Simulation summary

With r2SCANh, we obtain for Ca4Bi2O9 (P-3c1) a calculated band gap of 3.0 eV.
Calculations on double perovskite Ba2InTaO6 with r2SCAN meta-GGA yield a net spin moment of 0.0 μB per atom.
Calculations on LiAlSe2 (Pna21) with r2SCAN meta-GGA yield a largest principal value of the r2SCAN BTE lattice thermal conductivity tensor at room temperature of 9.81 W/(m K).
Calculations on Cu2Te3 (111) (C2/m) with r2SCAN meta-GGA (remark: perhaps lowered by a distortion) yield a surface energy per unit area of 0.2 J m-2.
Experimentally, Zn3N2 (Ia-3) has an electron mass of 0.08 m_e (film). With HSE06 with spin-orbit coupling where it matters, over all directions, we obtain for Zn3N2 (Ia-3) an average electron effective mass of 0.10 m0.
Calculations on double perovskite Ca2AlTaO6 with r2SCANh yield a calculated band gap of 5.7 eV.
With r2SCAN+rVV10, we obtain for SrMg2Sb2 (P-3m1) a BTE-calculated LTC along the a axis at room temperature using r2SCAN of 8.27 W/(m K), a lattice thermal conductivity along the b axis at room temperature (BTE, r2SCAN) of 8.27 W/(m K), a lattice thermal conductivity along [001] at room temperature obtained by solving the BTE with r2SCAN force constants of 7.79 W/(m K), a MFP below which phonons contribute 50% of κ_lat at room temperature (r²SCAN, BTE) of 46.0 nm, a Tr(κL)/3 of the isotopically pure material at room temperature (BTE, r2SCAN functional) of 8.26 W/(m K) and a four-phonon contribution to the total scattering rate of heat-carrying phonons at room temperature (BTE, r2SCAN) of 11.0 %.
Calculations on Ni7PdSn8 (1-10) (P-1) (NSP calculation) with r2SCAN meta-GGA yield a surface energy per unit area of 1.2 J m-2.
Calculations on Y3ScO6 (Ia-3) with r2SCAN meta-GGA yield a modulus of rigidity of 69 GPa and a modulus of elasticity in tension of 181 GPa.
Calculations on BaFe2O4 (P63) with r2SCAN meta-GGA yield a formation energy from the elements of -2.2 eV/atom.
With r2SCAN meta-GGA, we obtain for zinc-blende GeSi (111) (F-43m) (remark: may be polar) a surface energy per unit area of 1.6 J m-2.
With Meep, on r2SCAN+rVV10, we obtain for cubic GaSb (gap: own, wavelength: 365, period: 100, width: 30, height: 150) a WGP extinction ratio at λ = 365 nm of 48.9 dB and an optical transmittance of the wire grid at a wavelength of 365 nm of 57 %.
Calculations on MgGa2GeN4 (I-42m) with HSE06 with spin-orbit coupling where it matters, at 300 K yield an electron density-of-states effective mass (HSE06) of 0.22 m0.
Calculations on AuSi (001) (Cmcm) with DFT (PBEsol) yield a surface energy per unit area of 1.0 J m-2.
Measurements on Cu0.5In2.5S4 (alloy, spinel, Fd-3m) find a density of 4.85 g/cm³ (X-ray density). Measurements on CuIn5S8 (alloy, Fd-3m) find a smallest direct gap of 1.62 eV (300 K, photoresponse edge of a surface barrier) and a band gap of 1.28 eV (300 K, photoresponse edge of a surface barrier). Calculations on CuIn5S8 thiospinel with HSE06 hybrid DFT yield a calculated minimum direct energy gap of 1.16 eV, a calculated band gap with SOC of 1.08 eV, a theoretical density of 4.80 g/cm3 and an energy relative to the most stable decomposition products of 0 meV/atom.
With r2SCAN+rVV10 with independent particles and HSE06's gap, where absorption reaches 1 per μm, we obtain for HfGeO4 (I41/a) (gap: HSE06, wavelength: 589, thickness: 500) (remark: by direct transitions alone, 0.24 eV above the indirect gap) a photon energy at α = 1 × 10⁴ cm⁻¹ of 6.49 eV.